Task: estimate the r²SCAN result for the (110) face of ordered Hf₀.₅Ti₀.₅Ir₃ (space group #123).
Answer: surface energy 2.96 J m-2

Task: estimate the r²SCAN result for Ag₂ZnIn₂S₅ (space group #8).
Answer: theoretical density 4.75 g/cm^3, E_compound − E_competing phases 21 meV/atom and cohesive energy (E_coh) 3.31 eV atom⁻¹

Task: estimate the r2SCAN+U result for the (101) face of Mn₂CrSbO₆ (space group #14).
Answer: surface energy 1.22 J m-2

Q: What does r2SCAN+rVV10 give for TcIn (space group #129)?
A: The calculated electronic band gap is 0.00 eV.

Task: estimate the r2SCAN, of the electrons alone, at long wavelengths result for Ga(IO₃)₃ (space group #173).
Answer: birefringence Δn 0.103 and refraction index 1.959

Q: What does GGA-PBEsol give for ScCoGe (space group #62)?
A: The average volume per atom is 14.8 Å3/atom.

Q: What does r²SCAN give for α-Bi₅O₇I?
A: The formation energy from the elements is -1.27 eV atom⁻¹.

Q: What does r2SCAN, with independent particles give for Sc₆FeSb₂ (space group #189)?
A: The extinction coefficient k of the film at 248 nm is 2.00 and the real part of the film's complex refractive index at 248 nm is 1.96.

Q: What does r²SCAN give for Mg₄CuIn (space group #15)?
A: The B0 is 45 GPa.

Task: estimate the r2SCAN+rVV10 result for Bi₂ZnO₄ (space group #12).
Answer: calculated Eg (direct) 2.45 eV

Task: estimate the r²SCAN result for Sr2YTaO6 (space group I4/m).
Answer: average volume per atom 14.1 Å3/atom
In the lab, Sr2YTaO6 (P21/c) shows a volume of 14.04 Å³/atom (293 K, diffraction).

Task: estimate the r²SCAN result for Th₆MnHg₂ (space group #189).
Answer: average volume per atom 28.1 Å3/atom

Q: What does r²SCAN give for Zn₃BeSe₄ (space group #160)?
A: The κph,a (300 K, r2SCAN BTE) is 16.24 W/(m·K), the lattice thermal cond. κ_latt ∥ b (T = 300 K, r2SCAN, Boltzmann eq.) is 16.24 W/(m·K), the lattice thermal conductivity along [001] at room temperature obtained by solving the BTE with r2SCAN force constants is 14.12 W/(m·K), the phonon mean-free-path at a normalised accumulated thermal conductivity of 0.5 at room temperature (Peierls–Boltzmann equation, r²SCAN) is 198.9 nm, the average lattice thermal conductivity κL at room temperature without isotope scattering (Boltzmann transport equation, r2SCAN) is 16.32 W/(m·K) and the Γ_4ph/Γ_total of heat-carrying phonons at room temperature (r2SCAN, BTE) is 12.6 %.

Q: What does r²SCAN give for Cd₄Ga₂O₇ (space group #194)?
A: The formation energy from the elements is -1.41 eV atom⁻¹.

Task: estimate the r²SCAN result for the (303̄1) face of Mn₃Pt (space group #194).
Answer: WF 4.31 eV

Task: estimate the r²SCAN result for Hf₁₁Ga₁₀ (space group #139).
Answer: B0 130 GPa

Task: estimate the HSE result for Ce₇ZrO₁₆ (space group #123).
Answer: calculated band gap with SOC 3.36 eV

Task: estimate the linear response in r2SCAN result for ScZr2N3 (space group Immm).
Answer: electron-phonon coupling constant λ 0.51

Task: estimate the r2SCAN+rVV10 result for the (010) face of Sr₂ZnSbP (space group #36).
Answer: valence band maximum below the vacuum level 2.85 eV

Q: What does r²SCAN give for Li₂PdO₃ (space group #12)?
A: The Debye sound velocity is 3.95 km/s, the highest acoustic velocity v_max over all propagation directions is 6.87 km/s, the speed of the slowest acoustic mode in its slowest direction is 3.02 km/s, the polycrystalline acoustic impedance is 32.6 MRayl and the Cahill's glass limit of the phonon thermal conductivity at room temperature is 1.40 W/(m·K).

Q: What does r²SCAN give for Sc4C2S (space group Cmcm)?
A: The calculated electronic band gap is 0.00 eV.

Task: estimate the r2SCAN+rVV10 result for Ti8O13 (space group R-3).
Answer: G 83 GPa and modulus of elasticity 217 GPa

Q: What does HSE06+D3 give for CNI (space group R3m)?
A: The calculated electronic band gap is 5.56 eV.

Q: What does G0W0 with spin-orbit coupling give for TlIn₅Se₇ (space group #11)?
A: The calculated electronic band gap is 0.96 eV.